Computed values

Y3Ni4Ga4 (Immm) / r2SCAN / average volume per atom: 17.5 Å3/atom
Y3Au4Sn4 (Immm) / r2SCAN / average volume per atom: 23.1 Å3/atom
Ni2PdGa (P4/mmm) / r2SCAN / average volume per atom: 12.3 Å3/atom
Ba4SnTeBr2 (P2/m) / r2SCAN+rVV10 / average volume per atom: 41.5 Å3/atom
TlCoCrCl6 (C2) / r2SCAN+U+rVV10 / average volume per atom: 26.1 Å3/atom
Sc3Te2 (Pnma) / r2SCAN / average volume per atom: 23.9 Å3/atom
Rb5UTe5 (C2/m) / r2SCAN+rVV10 / average volume per atom: 46.1 Å3/atom
Pb2P3O10 (Cm) / r2SCAN / average volume per atom: 13.3 Å3/atom
Ca2CuWO6 (P21/c) / r2SCAN+U / average volume per atom: 11.6 Å3/atom
CuGa4AlTe8 (P-42m) / r2SCAN+rVV10 / average volume per atom: 29.8 Å3/atom
Ba2FeHfO6 (Fm-3m) / r2SCAN+U / average volume per atom: 13.4 Å3/atom
ZrSnCl6 (P-31c) / r2SCAN+rVV10 / average volume per atom: 29.3 Å3/atom
Ba5S4Br (Immm) / r2SCAN+rVV10 / average volume per atom: 32.9 Å3/atom
CsCp (Pnma) / r2SCAN+rVV10 / average volume per atom: 12.2 Å3/atom [expt.: volume 13.10 Å³/atom (298 K, diffraction)]
V3MnFe2 (Cmmm) / r2SCAN / average volume per atom: 13.1 Å3/atom
Ni7InGe2 (I4/mmm) / r2SCAN / average volume per atom: 12.9 Å3/atom